HSE run on hexagonal NbPt₂ in P6/mmm, No. 191, P = 12 GPa finished: atomic volume = 15 Å3/atom; vs observed: NbPt2 (Immm) at ambient pressure: volume 15.60 Å³/atom (diffraction)
PET-MAD-S 1.6 (machine-learned potential) run on Li3OI in Pm-3m finished: bulk modulus K = 48 GPa
GGA-PBEsol run on η-trimanganese dinitride in I4/mmm, No. 139, -1.6% [001] uniaxial strain finished: density of states N(E) averaged over approximately E_F ± 0.4 eV = 0.651 states/eV per atom, highest phonon frequency at q = 0 for the cell used in the calculation = 656.2 1/cm, maximum site-projected spin moment = 2.398 μB; vs observed: unstrained Mn3N2 (I4/mmm): ordered moment 3.4 μB (for Mn, 11 K, neutron powder diffraction)
PBEsol+DMFT run on trigonal TaHfMoS₆ in P3m1, No. 156 finished: highest long-lived on-site d-electron moment in the paramagnetic (PM) phase = 0.030 μB, highest instantaneous on-site magnetic moment of the d electrons = 1.766 μB, effective mass enhancement = 1.014
GGA-PBEsol run on rhombohedral BaIrNiCu in R3m, No. 160, +1.6% (0001) biaxial strain, out-of-plane dimension fixed finished: calculated bandgap energy = 0.0 eV
HSE run on tetragonal Cu₂ZnTiS₄ in I4̄2m, No. 121 finished: lowest Γ-point phonon frequency excluding acoustic modes (imaginary reported as negative) = 73.05 1/cm
DD-RSH-CAM run on monoclinic AgCNS in C2/c, No. 15, +3% [010]/[100] shear strain finished: calculated bandgap energy = 4.5 eV; vs observed: AgCNS (C2/c): band gap 3.4 eV (powder, nanostructure, diffuse reflectance)
MACE-MPA-0 (machine-learned potential) run on rhombohedral Hg₇Se₄Te₃ in R3m, No. 160 finished: lowest Γ-point phonon frequency excluding acoustic modes (imaginary reported as negative) = -72.38 1/cm
r²SCAN run on rhombohedral magnesium silicon nitride in R3m, No. 160 finished: atomic volume = 11 Å3/atom
MACE-MPA-0 (machine-learned potential) run on tetragonal Ca₃ZnO₄ in I4/mmm, No. 139 finished: enthalpy of formation = -2.6 eV per atom
PET-OMat-S (machine-learned potential) run on rhombohedral Co₄As₃PSeS₃ in R3, No. 146 finished: atomic volume = 15 Å3/atom
r²SCAN run on rhombohedral ordered Mg₀.₂₅Cd₀.₅Zn₀.₂₅Se in R3m, No. 160 (remark: without LO-TO splitting) finished: maximum zone-center phonon frequency (no LO-TO splitting) = 305 1/cm
r²SCAN run on LiAuP2 in C2/m finished: directional harmonic mean hole mass ⟨1/m_h*⟩⁻¹ = 0.292 m₀
PBE0+SOC run on rhombohedral calcium zirconium trioxide in R3̄, No. 148 finished: calculated bandgap energy = 7.3 eV
r²SCAN run on tetragonal Ag₄S₃ in I4₁/amd, No. 141 finished: density of states N(E) averaged over approximately E_F ± 0.4 eV = 0.386 states/eV per atom
PBEsol+D3 run on tetragonal ordered Si₀.₅Ge₀.₅O₂ in I4̄, No. 82, superlattice with a 1 + 1 repeat finished: atomic volume = 14 Å3/atom